DFT results

crystal  space group  observed  theory  result
Be2CaP2  P-3m1  -  r2SCAN+rVV10  calculated min. direct gap 1.74 eV
barium zinc niobium oxide (Ba3ZnNb2O9)  P-3m1  density 6.511 g/cm³ (1:2 ordered hexagonal perovskite, theoretical density from lattice parameters)  r2SCANh  calculated min. direct gap 4.44 eV; calculated energy gap including spin-orbit interaction 4.19 eV; ρ_calc 6.54 g/cm³; decomposition energy (negative if stable) -26 meV per atom
berndtite (tin(IV) sulfide)  P-3m1  smallest direct gap 2.88 eV (optical measurement), density 4.5 g/cm³ (288 to 298 K)  HSE06+D3  calculated min. direct gap 2.84 eV; ρ_calc 4.64 g/cm³; decomposition energy (negative if stable) -81 meV per atom
cerium(IV) germanate (CeGeO4)  I4_1/amd  -  HSE06  calculated min. direct gap 3.33 eV
Ba2O5S  C2/m  -  r2SCAN0  calculated min. direct gap 6.08 eV; ρ_calc 4.58 g/cm³; decomposition energy (negative if stable) 31 meV per atom
Lu2TiO5  Cmcm  -  HSE06+D3  calculated min. direct gap 5.00 eV; ρ_calc 7.29 g/cm³; decomposition energy (negative if stable) 86 meV per atom
BiLaSrBaO6  P-1  -  HSE06  calculated min. direct gap 3.97 eV; ρ_calc 6.79 g/cm³; decomposition energy (negative if stable) 10 meV per atom
Li2ZnMnF6  R-3  -  HSE06  calculated min. direct gap 5.27 eV
Al2SeO6  P4_2/mnm  -  HSE06  calculated min. direct gap 3.77 eV; calculated energy gap including spin-orbit interaction 3.77 eV; ρ_calc 4.80 g/cm³; decomposition energy (negative if stable) 58 meV per atom
In3AsP2  Cc  -  HSE06  calculated min. direct gap 1.02 eV; ρ_calc 5.01 g/cm³; decomposition energy (negative if stable) 4 meV per atom
Zn2CdCaO4  I-42m  -  HSE06  calculated min. direct gap 2.69 eV
Ag3AsS4  Pmn21  -  HSE06  calculated min. direct gap 1.75 eV